- BaO$_{5}$Sm$_{2}$Zn [Pnma, #62]: HSE06+D3 (remark: 4f levels left out) calculated band gap 4.6 eV
- Al$_{2}$CuO$_{4}$ spinel: rVV10 formation energy -2.4 eV per atom [experiment: formation enthalpy -1823 kJ/mol (298 K)]
- La5Si3 [I4/mcm]: DFT (PBE) formation energy -0.6 eV per atom
- B$_{3}$Cr$_{5}$ [I4/mcm, #140]: DFT-LDA lattice constant a 5.344 Å, lattice constant c 9.765 Å [experiment: a = 5.473 Å (tetragonal)]
- perovskite GaNdO$_{3}$: AM05 (remark: 4f levels left out) calculated band gap 3.8 eV [experiment: band gap 3.8 eV (single crystal)]
- cubic Laves phase PrPt$_{2}$: HSE06+D3 volume 19 Å³ per atom [experiment: volume 19.09 Å³/atom (diffraction)]
- stolzite (O$_{4}$PbW): r2SCANh elastic constant C33 101 GPa, elastic constant C44 25.9 GPa, elastic constant C66 41.5 GPa
- N$_{4}$Th$_{3}$ [R$\bar{3}$m, #166]: PBE0 lattice constant a 3.857 Å, lattice constant c 27.410 Å [experiment: a = 3.87, c = 27.39 Å (hexagonal)]
- rutile F$_{2}$Fe [P4$_{2}$/mnm, #136]: BLYP (remark: in its own antiferromagnetic order) net magnetic moment 0.0 μB per atom [experiment: F2Fe (amorphous): saturation moment per atom 1.3 μB (film, approximate; saturated at high field, below 21 K, magnetization)]
- rock-salt HfN [Fm$\bar{3}$m, #225]: DFT-LDA longitudinal speed of sound 6.11 km/s, transverse speed of sound 3.49 km/s, Debye temperature 508 K [experiment: Debye temperature 421 K (B1, calorimetric, computed per mole of metal atoms, not per mole of all atoms, low-temperature specific heat)]
- CaFe2O4-type In$_{2}$O$_{4}$Sr: vdW-DF2 lattice constant a 10.142 Å, lattice constant b 3.378 Å, lattice constant c 11.836 Å [experiment: a = 9.809, b = 3.265, c = 11.449 Å (diffraction, on the paper's own axes)]
- B$_{6}$Gd [Pm$\bar{3}$m, #221]: DFT (PBEsol) lattice constant a 4.087 Å [experiment: a = 4.115 Å (CaB6 type)]